compound & symmetry & case & functional & remark & result & expt. \\
\hline
MgCd4O5 & Cm & +2% uniaxial strain along [010] & DFT (PBEsol) & doubtful: the gap is so narrow that the bands may be crossed or inverted & calculated band gap 0.1 eV & - \\
BiSbSTe$_{2}$ & R3m, #160 & - & MACE-MPA-0+D3(BJ) (machine-learned potential) & - & elastic constant C44 23.13 GPa; Poisson's ratio (Hill average) 0.268 & - \\
ordered Zr$_{0.25}$Ti$_{0.75}$O$_{2}$ & P$\bar{4}$m2, #115 & -3% uniaxial strain along [001] & DFT (PBE) & - & lattice constant a 3.895 Å; lattice constant c 9.680 Å; density 4.101 g/cm³; mean distance to the nearest neighbour 1.970 Å; shortest distance from Zr to its first shell of neighbours 2.028 Å; longest distance from Zr to its first shell of neighbours 2.180 Å & - \\
zinc indium selenide & Fd$\bar{3}$m, #227 & - & PBE+D4 & - & formation energy -0.5 eV per atom & - \\
B2 nickel monoaluminide & Pm$\bar{3}$m, #221 & - & r2SCAN meta-GGA & - & density of states within about 0.2 eV of the Fermi level 0.400 states/eV per atom; mean Fermi velocity 7.556 10⁵ m/s; melting point 2089 K & melting point 1955 K (differential thermal analysis) \\
InGa3O6 & Cm & - & HSE06@PBE & - & calculated band gap 2.9 eV & (In0.25Ga0.75)2O3 (alloy): band gap 4.55 eV (film) \\
gold & Fm$\bar{3}$m, #225 & +1.6% biaxial strain in the (001) plane & DFT-LDA & - & volume 17 Å³ per atom & unstrained Au (Fm-3m): volume 16.88 Å³/atom (293 K, diffraction) \\
lead(II) titanate & P4mm, #99 & +1.2% biaxial strain in the (001) plane & r2SCAN meta-GGA & - & volume 13 Å³ per atom & unstrained PbTiO3 (P4mm): volume 12.68 Å³/atom (298 K, diffraction) \\
ScBi$_{2}$GaO$_{6}$ & R$\bar{3}$, #148 & - & DFT (PBEsol) & - & hole mass (harmonic mean over directions) 1.624 m_e; shear modulus (Hill average) 66.13 GPa; Young's modulus (Hill average) 166.4 GPa; elastic constant C11 246.0 GPa; elastic constant C12 96.81 GPa & - \\
MoWO6 & Amm2 & +1.6% biaxial strain in the (001) plane & DFT (PBEsol) & - & mean electron effective mass 0.40 electron masses & - \\
Na2KS3 & Amm2 & - & DFT (PBE) & - & hole mass (harmonic mean over directions) 1.458 m_e & - \\
HfSiO4 & P2 & - & DFT (PBEsol) & - & calculated band gap 4.7 eV & HfSiO4 (amorphous): band gap 6.0 eV \\
Al3NPAs & P3m1 & -1.2% uniaxial strain along [0001] & DFT-LDA & - & calculated band gap 0.0 eV & - \\
orthorhombic LaBCO & - & +2% uniaxial strain along [001] & DFT (PBEsol) & - & lattice constant a 3.835 Å; lattice constant b 3.898 Å; lattice constant c 11.91 Å; density 6.683 g/cm³; mean distance to the nearest neighbour 2.093 Å; shortest distance from La to its first shell of neighbours 2.493 Å & Ba2LaCu3O7 (La-123 structure, Pmmm): a = 3.923, c = 11.782 Å (X-ray diffraction, on the paper's own axes) \\
Hf$_{3}$NbO$_{8}$ & I$\bar{4}$2m, #121 & - & revPBE & - & lowest optical phonon at the zone centre (negative if imaginary) -44.90 cm⁻¹ & - \\
magnesium zirconium trioxide & P4mm, #99 & - & DFT (PBEsol) & doubtful & hole mass (harmonic mean over directions) 1.525 m_e & - \\
SiO2 & P6422 & -2.4% biaxial strain in the (0001) plane & DFT (PBE) & doubtful & hole mass (harmonic mean over directions) 2.211 m_e & - \\
tin(IV) oxide & - & 2D form & HSE06 hybrid DFT & - & calculated smallest direct gap 5.014 eV & - \\
AuInFe$_{4}$Se$_{8}$ & F$\bar{4}$3m, #216 & - & r2SCAN meta-GGA & - & net magnetic moment 0.6 μB per atom & - \\
potassium magnesium hydride & Pm$\bar{3}$m, #221 & +1.5% biaxial strain in the (001) plane & DFT (PBEsol) & - & volume 13 Å³ per atom & unstrained KMgH3 (Pm-3m): volume 13.04 Å³/atom (diffraction) \\
Sc4Se3Te3 & P2/m & - & DFT (PBE) & doubtful: it includes the strain energy of another functional's geometry & formation energy -1.4 eV per atom & - \\
Ba$_{2}$Pd$_{4}$PAs$_{3}$ & P4mm, #99 & - & DFT (PBE) & - & formation energy -0.8 eV per atom & - \\
GeMgSeTe & P$\bar{6}$m2, #187 & - & SCAN & doubtful: it includes the strain energy of another functional's geometry & formation energy -0.5 eV per atom & - \\
manganese diboride & P6/mmm, #191 & -3.6% biaxial strain in the (11-20) plane, other dimensions held & DFT (PBE) & not the ground state & mean distance to the nearest neighbour 1.842 Å; shortest distance from Mn to its first shell of neighbours 2.175 Å; longest distance from Mn to its first shell of neighbours 2.219 Å & - \\